Computed values

PBEsol predicts that AsGa2In2N3 (Cm) has a transverse sound velocity vt of the polycrystalline aggregate of 2.636 km/s and a Debye characteristic temperature from elastic data of 349.6 K.
HSE06 gives the (110) surface of CoNi5 (P4/mmm) (6.9 Å film) (remark: doubtful: the run may have ended in a false, metastable or unconverged electronic or spin state) a net magnetic moment μ of 1.03 μB per atom.
PBEsol gives a neutral Sb vacancy (8-fold site) in Au7Sb3 (P-1) (30-atom cell, Au-rich) a formation energy of 1.21 eV.
HSE06 gives Mo3VTe8 (P-6m2) a computed largest spacing between adjacent energy levels near the Fermi level of 0.498 eV, a computed energy gap between occupied and unoccupied states of 0.498 eV and a largest on-site spin moment of 1.488 μB.
rev-vdW-DF2 gives the (010) surface of Ti4Mo (P21/m) (4.4 Å film) (remark: doubtful: it includes the strain energy of another functional's geometry) a surface energy σ of 1.98 J/m².
PBEsol predicts that KGaPH (P3m1) has an average electronic part of the relative permittivity of 6.642 and a long-wavelength index of refraction (isotropic average) of 2.577.
r2SCAN+D3(BJ) predicts that the (10-10) face of MgPtSn intermetallic (P-62m) (film thickness 4.3 Å) has a surface energy σ of 1.29 J/m².
r2SCAN gives the (100) face of Ti4VIr3 intermetallic (I4/mmm) (film thickness 6.5 Å) a surface energy σ of 2.18 J/m².
MACE-MPA-0 (machine-learned potential) predicts that BaSr3Cu4O8 (Cm) has an arithmetic mean of the Voigt and Reuss shear moduli of 37.82 GPa, an E_Hill of 98.51 GPa, a highest phonon frequency at q = 0 for the cell used in the calculation of 545.7 1/cm, a mixing enthalpy with respect to Cmcm SrCuO2 and Cmcm BaCuO2 of 12.41 meV per atom, a Poisson's ratio (Voigt–Reuss–Hill average) of 0.302 and a longitudinal wave velocity of the polycrystalline aggregate of 5.029 km/s.
PBEsol predicts that Pt4Cu5Ge (P-1) has a mean density of states in a window of roughly ±0.2 eV centred on EF of 0.321 states/eV per atom, an arithmetic mean of the Voigt and Reuss shear moduli of 65.32 GPa, an E_Hill of 177.7 GPa, a Poisson's ratio (Voigt–Reuss–Hill average) of 0.360, a longitudinal wave velocity of the polycrystalline aggregate of 4.498 km/s and a transverse sound velocity vt of the polycrystalline aggregate of 2.103 km/s.
r2SCAN gives the (001) surface of InNiO3 (Pnma) (10.2 Å film) a work function Φ of 6.04 eV.
PBEsol gives LaAgGa2 intermetallic (Cmcm) a bulk modulus B0 of 78 GPa.
PBEsol gives the (010) face of Ge3Se4Sn2Te (Cm) (film thickness 6.1 Å) an ionization potential of 4.57 eV.
r2SCAN gives the (10-10) face of CoPt5 intermetallic (P-62m) (film thickness 4.1 Å) a work function Φ of 5.08 eV.
LDA predicts that D1a Cu4Ti (remark: doubtful: it includes the strain energy of another functional's geometry) has a formation energy from the elements of -0.08 eV atom⁻¹. Experiment gives Cu4Ti (Pnma) a formation enthalpy of -27.65 kJ/mol (calorimetry).
BLYP gives a neutral Sb-on-Sn antisite in MnSn2SbO8 (Cmmm) (24-atom cell) a mean density of states in a window of roughly ±0.4 eV centred on EF of 0.143 states/eV per atom, a spin polarization around the Fermi energy of 85.89 %, a net μ_spin per cell of 8.818 μB and a largest on-site spin moment of 3.964 μB.
PBEsol gives O6RuSrTe (P312) a largest on-site spin moment of 1.236 μB.
PBEsol predicts that the Li_{Pb} defect in lead oxide (PbO2) (Pnma) (1 of 8 replaced) has a mean density of states in a window of roughly ±0.4 eV centred on EF of 0.901 states/eV per atom.
PBEsol predicts that titanium molybdenum vanadium oxide (TiMoVO6) (P4_2nm) has a computed E_gap of 0.00 eV.
r2SCAN predicts that the Si_{P} defect in Mg3O14P2Pb3Te (P321) (1 of 4 replaced) has a net μ_spin per cell of 1 μB and a largest on-site spin moment of 0.122 μB.
HSE06 gives the Cu_{Zn} defect in ZrAgZn2 intermetallic (P4/mmm) (1 of 16 replaced) a mean density of states in a window of roughly ±0.4 eV centred on EF of 0.455 states/eV per atom.
PBEsol gives the neutral Va_{Ca} defect in calcium copper oxide (CaCuO2) (Cmcm) (32-atom simulation cell, with respect to the elemental phases) a formation energy of 5.90 eV.
PBEsol gives the (110) surface of Zr4FeCu3 (P4/mmm) (6.8 Å film) a mean distance to the closest neighbouring atom of 2.662 angstrom, a z_max − z_min of the slab's atomic positions of 4.593 angstrom and a smallest interatomic separation of 2.515 angstrom.
PET-OMat-S (machine-learned potential) gives ScCoBN (P4/nmm) a bulk modulus B0 of 208 GPa.
HSE06 predicts that the Al_{In} defect (site 1 of 2) in indium tin sulfide (In2SnS5) (P1) (1 of 8 replaced) has an a of 6.368 angstrom, a cell parameter along the b axis of 6.473 angstrom, a c lattice constant of 6.820 angstrom, an average distance from the dopant site to its 4 nearest neighbors of 2.281 angstrom and a per-atom volume change ΔV/V0 of -2.138 %.
rMS-RPBEl gives barium indium arsenide (BaInAs) (Pnma) (remark: doubtful: it includes the strain energy of another functional's geometry) a formation energy from the elements of -0.85 eV atom⁻¹.
PBEsol predicts that a neutral Ba vacancy in Ba3SrPt3 (R-3) (28-atom cell) has a mean density of states in a window of roughly ±0.4 eV centred on EF of 0.469 states/eV per atom.
LDA predicts that ZrSnS2Te2 (Pm) has a mean density of states in a window of roughly ±0.2 eV centred on EF of 0.277 states/eV per atom.
r2SCAN gives the Pd_{Fe} defect in L12 AlFe3 (Pm-3m) (dopant: Pd, 8.33%) an average distance from the dopant site to its 12 nearest neighbors of 2.633 angstrom and a per-atom volume change ΔV/V0 of 2.545 %.
PBEsol predicts that yttrium niobium iridium antimonide (YNbIr2Sb2) (Pmn2_1) (remark: without LO-TO splitting) has a highest-frequency Γ mode without LO–TO splitting of 247 1/cm.
r2SCAN predicts that the Ag_{Rh} defect in Ir4Rh intermetallic (C2/m) (1 of 6 replaced) has an energy of substitution of 1.59 eV.
r2SCAN predicts that the neutral Va_{Ca} defect (4-fold site) in calcium tantalum nitride (Ca3TaN3) (Cmcm) (28-atom host supercell) has an avg. 1NN radial relaxation around the defect (+ outward, − inward) of 0.203 angstrom and a maximum atomic displacement in the host lattice of 0.468 angstrom.